formula	space group	system	method	remark	result	lab value
trigonal ordered Cd0.5Zn0.5S	#156	P3m1 order with 50% unlike pairs	DFT-PBEsol	-	energy relative to the P3m1 order with 25% unlike pairs 0.131 meV/atom	-
NiAs-type MoN	-	+1% uniaxial strain along [1-100]	MACE-MPA-0 (machine-learned potential)	-	volume 10.0 Å³ per atom	unstrained MoN (P63mc): volume 10.01 Å³/atom (diffraction)
trigonal ordered AlP0.5As0.5	#156	+3.6% biaxial strain in the (0001) plane	DFT-PBE	-	energy relative to the unstrained cell 28.24 meV/atom; mean in-plane stress, positive in tension 5.397 GPa	-
B3 AlAs	-	+2.25% shear strain between [110] and [001]	HSE06@PBE	-	calculated smallest direct gap 2.659 eV	unstrained AlAs (zincblende, F-43m): smallest direct gap 3.14 eV (300 K, transmission)
tetragonal Ag2Cd	#139	-	vdW-DF-cx	-	volume 17.9 Å³ per atom	-
orthorhombic AgHg2GaS4	#31	-	B3LYP	-	calculated band gap 1.58 eV	-
hexagonal Y2GaP3	#187	-	DFT-PBE	doubtful	density of states within about 0.2 eV of the Fermi level 0.295 states/eV per atom	-
TaNbN2	Imm2	-	DFT-PBEsol	-	volume 10.7 Å³ per atom	-
TiVO4	Cmmm	-2% uniaxial strain along [010]	MACE-MPA-0 (machine-learned potential)	-	volume 10.4 Å³ per atom	-
cubic Cu2O	#224	+3% uniaxial strain along [111]	GW (G0W0 from PBE)	-	calculated smallest direct gap 0.990 eV	unstrained Cu2O (Pn-3m): band gap 2.17 eV (300 K, direct)
cubic HfGeSi4N8	#216	-	PET-MAD-S 1.6+D3(BJ) (machine-learned potential)	without LO-TO splitting	top optical phonon 1059 cm⁻¹	-
hexagonal CuBr	#186	-	DFT-PBEsol	-	density 5.457 g/cm³; mean distance to the nearest neighbour 2.414 Å; lattice constant a 3.939 Å; lattice constant c 6.499 Å; shortest distance from Cu to another atom 2.414 Å	a = 4.06 Å (hP4); CuBr (γ, F-43m): density 5.132 g/cm³ (289 K, pycnometry)
tetragonal CuLaOTe	#129	-	DFT (r2SCAN)	-	calculated smallest direct gap 1.451 eV	band gap 2.31 eV (P4/nmm, 298 K, bulk)
NiCuSe2S2	P2/m	+1% uniaxial strain along [001]	DFT-PBEsol	-	longest distance from S to its first shell of neighbours 2.490 Å; mean transverse strain -0.422 %	-
hexagonal NbMoN2I2	#187	-	PBE+D3(BJ)	-	energy of formation 0.09 eV per atom	-
monoclinic W3Ge2Si4	#8	at 4 GPa	DFT (LDA)	-	density of states within about 0.2 eV of the Fermi level 0.123 states/eV per atom	-
rhombohedral AlBNAs	#160	on the lattice of AlBNP	DFT (r2SCAN)	-	mean distance to the nearest neighbour 1.883 Å; mean distance from the As site to its first shell of neighbours 1.964 Å	-
In2ScAlN4	Pm	-	PET-OMat-S (machine-learned potential)	-	shear modulus (Hill average) 61.86 GPa; Young's modulus (Hill average) 161.5 GPa; Poisson's ratio (Hill average) 0.305; longitudinal speed of sound in a polycrystal 6.502 km/s; transverse speed of sound in a polycrystal 3.443 km/s; elastic Debye temperature 472.9 K	-
rhombohedral ZnGeN2	#160	-	DFT (r2SCAN)	-	shear modulus (Hill average) 84.48 GPa; Young's modulus (Hill average) 216.9 GPa; elastic constant C11 304.4 GPa; elastic constant C12 116.5 GPa; elastic constant C13 83.25 GPa; elastic constant C33 327.9 GPa	-
cubic MnRhNiPb	#216	-	DFT-PBE	-	density of states within about 0.2 eV of the Fermi level 0.812 states/eV per atom; mean Fermi velocity 3.894 10⁵ m/s; spin polarisation near the Fermi level -32.44 %; largest spin moment on one atom 3.643 μB	-
orthorhombic MnFePtNi	#47	-	SCAN	not the ground state	net moment 1.89 μB per atom	-
orthorhombic SiO2	#63	+0.5% biaxial strain in the (100) plane	PET-OMAD-S (machine-learned potential)	-	volume 18.7 Å³ per atom	unstrained SiO2 (P3121): volume 12.58 Å³/atom (diffraction)
orthorhombic InNa3Se2	#47	-	DFT (LDA)	-	energy of formation -0.58 eV per atom	-
Zr2CN	P4/mmm	at 8 GPa	DFT (LDA)	-	density of states within about 0.2 eV of the Fermi level 0.247 states/eV per atom; mean Fermi velocity 8.093 10⁵ m/s	-